Computed values

1. InS (space group Pnnm), P21/c starting geometry: LDA (remark: doubtful: it relaxed to a cell whose proportions differ from the given one's by over 8%) computed direct band gap 1.353 eV; vs measured: smallest direct gap 2.58 eV (orthorhombic, single crystal, 10 K, optical absorption)